BaZrPCl (R3m) by PW91 → volume 25.8 Å³ per atom
BaTiO3 (Amm2) by LDA → mean electronic relative permittivity 6.300, long-wavelength refractive index (mean over directions) 2.510 [experimental value: refractive index = 2.395 (orthorhombic, at 589 nm, least principal value); BaTiO3 (P4mm): electronic permittivity = 5.76 (approximate, square of visible refractive index 2.4)]
Pb₃CGe₂ (I4̄m2, tetragonal) by PET-OMAD-S (machine-learned potential) → bulk modulus 48 GPa
CaIn₂Si₂ (P4mm, tetragonal), +1% biaxial strain in the (001) plane by r2SCAN → theoretical band gap 0.00 eV
IrCo2Ag (P4/mmm) by PET-OMat-S (machine-learned potential) → lowest optical phonon at the zone centre (negative if imaginary) 89.73 cm⁻¹
SmCo₉Si₄ (I4/mcm, tetragonal) by PBE → lattice constant a 7.718 Å, lattice constant c 11.45 Å [experimental value: a = 7.777, c = 11.503 Å (polycrystal, 295 K, powder X-ray diffraction)]
Ba2TiRuO6 (Fm-3m) by PBE → energy of formation -2.44 eV per atom
Tl4AgScH8 (Cmmm) by PBEsol → theoretical band gap 0.00 eV
Cd₂SbBr (P3m1, trigonal) by PET-OMat-S (machine-learned potential) → energy of formation -0.33 eV per atom
SnGeSi10 (Cm), +0.75% shear strain between [001] and [010] by PET-OMat-S (machine-learned potential) → energy relative to the unstrained cell 0.203 meV/atom, shear stress 0.409 GPa
ordered GaTe₀.₂₅Se₀.₅S₀.₂₅ (P3m1, trigonal), P3m1 order with 12% unlike pairs by HSE06@PBE → theoretical band gap 1.01 eV
ordered Sn₀.₂₅Ge₀.₂₅Si₀.₅O₂ (R3m, rhombohedral) by rigid-ion Morse (force field) → lowest optical phonon at the zone centre (negative if imaginary) -125.6 cm⁻¹
MgZnSeTe (R3m) by PET-OMat-S (machine-learned potential) → lowest optical phonon at the zone centre (negative if imaginary) 47.33 cm⁻¹
ordered Sc₀.₂₅Ga₀.₂₅Al₀.₅N (P2/m, monoclinic) by PBEsol → static permittivity 34.5
In2Ga2Se3Te (P3m1), -3% biaxial strain in the (0001) plane by PET-OMat-S+D3(BJ) (machine-learned potential) → energy relative to the unstrained cell 13.03 meV/atom, mean in-plane stress, positive in tension -2.555 GPa
CSi₃ (Pm, monoclinic) by PBEsol → density of states within about 0.4 eV of the Fermi level 0.193 states/eV per atom
brizziite (NaSbO₃) by PBE (remark: doubtful) → hole mass (harmonic mean over directions) 4.312 m_e
Sn₃SiGe₅C₉ (P31m, trigonal), -1% biaxial strain in the (0001) plane by PBEsol → lattice constant a 5.699 Å, lattice constant c 8.201 Å, density 6.158 g/cm³, mean distance to the nearest neighbour 1.971 Å, shortest distance from Ge to its first shell of neighbours 1.937 Å, longest distance from Ge to its first shell of neighbours 2.032 Å
Cu2CdGeTe4 (I-42m), at 4 GPa by PET-OMat-S (machine-learned potential) → volume 27.4 Å³ per atom
tetragonal CaC₂ by GW (G₀W₀@LDA) → theoretical band gap 3.28 eV
ordered ZnTe₀.₂₅Se₀.₅S₀.₂₅ (P4̄2m, tetragonal) by PW91 → mean electron mass 0.10 electron masses
LaBiAl₂O₆ (I4̄2m, tetragonal) by r2SCAN → energy of formation -2.92 eV per atom
Mo₂Re (Fmmm, orthorhombic), +2% biaxial strain in the (001) plane, other dimensions held by PBEsol → density of states within about 0.2 eV of the Fermi level 0.913 states/eV per atom, mean Fermi velocity 6.258 10⁵ m/s, energy relative to the unstrained cell 24.45 meV/atom, mean in-plane stress, positive in tension 12.86 GPa
PdP₂ (C2/c, monoclinic), +1.5% biaxial strain in the (001) plane, other dimensions held by LDA → hole mass (harmonic mean over directions) 0.781 m_e, energy relative to the unstrained cell 7.047 meV/atom, mean in-plane stress, positive in tension 4.495 GPa